nickel phosphorus trisulfide, 2D form, +4.5% biaxial strain in its plane / LDA (remark: doubtful; without LO-TO splitting) / highest zone-center phonon 497 cm⁻¹
HfAl [P4/mmm], on the lattice of TiAl / PET-MAD-S 1.6 (machine-learned potential) (remark: without LO-TO splitting) / highest zone-center phonon 354 cm⁻¹
LiBiCl4 [C2/m] / optB88-vdW (remark: without LO-TO splitting) / highest zone-center phonon 296 cm⁻¹
Ga4AlAs3Sb2 [Cm] / SevenNet-l3i5 (machine-learned potential) (remark: without LO-TO splitting) / highest zone-center phonon 313 cm⁻¹
Ba2LaTaO6 [R-3], +4.5% biaxial strain in the (0001) plane, other dimensions held / PET-OMAD-S (machine-learned potential) (remark: without LO-TO splitting) / highest zone-center phonon 674 cm⁻¹
TiNbAl<sub>4</sub> [Amm2] / PET-MAD-S 1.6 (machine-learned potential) (remark: without LO-TO splitting) / highest zone-center phonon 364 cm⁻¹
Zn<sub>2</sub>SSe [P-4m2], +1.5% biaxial strain in the (001) plane, other dimensions held / GGA-PBE (remark: without LO-TO splitting) / highest zone-center phonon 258 cm⁻¹
KBaHfNbO<sub>6</sub> [F-43m] / MACE-MPA-0 (machine-learned potential) (remark: without LO-TO splitting) / highest zone-center phonon 800 cm⁻¹
InGaS2 [P-6m2] / MACE-MPA-0+D3(BJ) (machine-learned potential) (remark: without LO-TO splitting) / highest zone-center phonon 329 cm⁻¹
tin triphosphide [R-3m], +1.5% uniaxial strain along [0001] / PET-OMat-S (machine-learned potential) (remark: without LO-TO splitting) / highest zone-center phonon 396 cm⁻¹
zirconium nitride [P6<sub>3</sub>/mmc], -1.5% biaxial strain in the (0001) plane / PET-OMAD-S (machine-learned potential) (remark: without LO-TO splitting) / highest zone-center phonon 631 cm⁻¹
KNbWO<sub>6</sub> [Imma] / MACE-MPA-0+D3(BJ) (machine-learned potential) (remark: without LO-TO splitting) / highest zone-center phonon 938 cm⁻¹
Mg<sub>5</sub>ZnO<sub>6</sub> [P2/m] / GGA-PBE (remark: without LO-TO splitting) / highest zone-center phonon 614 cm⁻¹
Pb<sub>3</sub>C<sub>2</sub>Ge [P3m1] / PET-OMat-S (machine-learned potential) (remark: without LO-TO splitting) / highest zone-center phonon 509 cm⁻¹
CaMgZn<sub>4</sub>As<sub>4</sub> [P2/m], -3.6% biaxial strain in the (001) plane, other dimensions held / GGA-PBEsol (remark: without LO-TO splitting) / highest zone-center phonon 258 cm⁻¹
lanthanum scandium nitride LaScN2 [P4/mmm, no. 123] / MACE-MPA-0 (machine-learned potential) (remark: without LO-TO splitting) / highest zone-center phonon 425 cm⁻¹
alpha-tin monoxide [P4/nmm], +2.4% biaxial strain in the (001) plane / r2SCAN+D3(BJ) (remark: without LO-TO splitting) / highest zone-center phonon 435 cm⁻¹
MgHgS2 [R3m], +3% biaxial strain in the (0001) plane, other dimensions held / vdW-DF-cx (remark: without LO-TO splitting) / highest zone-center phonon 309 cm⁻¹
orthorhombic lead(II) fluoride, -1% biaxial strain in the (010) plane / GGA-PBEsol (remark: without LO-TO splitting) / highest zone-center phonon 351 cm⁻¹; vs expt.: unstrained PbF2 (Fm-3m): highest zone-centre phonon 257 cm⁻¹ (300 K, Raman scattering)
PbSb<sub>2</sub>P<sub>2</sub>I<sub>2</sub> [R3m] / PET-MAD-S 1.6 (machine-learned potential) (remark: without LO-TO splitting) / highest zone-center phonon 285 cm⁻¹
SiO2 [P6222] / PET-MAD-S 1.6+D3(BJ) (machine-learned potential) (remark: without LO-TO splitting) / highest zone-center phonon 1159 cm⁻¹; vs expt.: SiO2 (P42/mnm): highest zone-centre phonon 966.2 cm⁻¹ (Raman)
wurtzite indium arsenide [P6<sub>3</sub>mc], -1% biaxial strain in the (0001) plane / GGA-PBE (remark: without LO-TO splitting) / highest zone-center phonon 205 cm⁻¹; vs expt.: InAs (P63mc): highest zone-centre phonon 217.2 cm⁻¹ (nanostructure, 78 K, Raman scattering)
TiMo [Cmmm], +3.38% shear strain between [100] and [010] / PET-OMAD-S (machine-learned potential) (remark: without LO-TO splitting) / highest zone-center phonon 237 cm⁻¹
KFeZr2O6 [P4/mmm] / CHGNet 0.3.0 (machine-learned potential) (remark: without LO-TO splitting) / highest zone-center phonon 785 cm⁻¹
WMoS<sub>4</sub>, 2D form, +1.6% uniaxial strain along a shortest lattice vector / GFN1-xTB (tight binding) (remark: without LO-TO splitting) / highest zone-center phonon 429 cm⁻¹
TaIrO<sub>4</sub> [P2<sub>1</sub>/c] / MACE-MPA-0 (machine-learned potential) (remark: without LO-TO splitting) / highest zone-center phonon 678 cm⁻¹
VAl [P-6m2] / PET-OMat-S (machine-learned potential) (remark: without LO-TO splitting) / highest zone-center phonon 356 cm⁻¹
alpha-tungsten disilicide, -3.6% biaxial strain in the (001) plane, other dimensions held / PET-MAD-S 1.6 (machine-learned potential) (remark: without LO-TO splitting) / highest zone-center phonon 482 cm⁻¹; vs expt.: WSi2 (I4/mmm): highest zone-centre phonon 450 cm⁻¹ (film, Raman scattering)
ZrHf<sub>3</sub>O<sub>8</sub> [P2/m] / MACE-MPA-0 (machine-learned potential) (remark: without LO-TO splitting) / highest zone-center phonon 745 cm⁻¹
Al<sub>8</sub>P<sub>3</sub>As<sub>5</sub> [Cm], Cm order with 46% unlike pairs / PET-MAD-S 1.6 (machine-learned potential) (remark: without LO-TO splitting) / highest zone-center phonon 450 cm⁻¹
ZrTiO4 [I-4m2], -3% uniaxial strain along [001] / CHGNet 0.3.0 (machine-learned potential) (remark: without LO-TO splitting) / highest zone-center phonon 591 cm⁻¹; vs expt.: unstrained ZrTiO4 (zirconium titanate, Zr/Ti disordered, Pbcn): highest zone-centre phonon 790 cm⁻¹ (powder, Raman spectroscopy)
YB<sub>5</sub>C [P4mm] / MACE-MPA-0 (machine-learned potential) (remark: without LO-TO splitting) / highest zone-center phonon 1332 cm⁻¹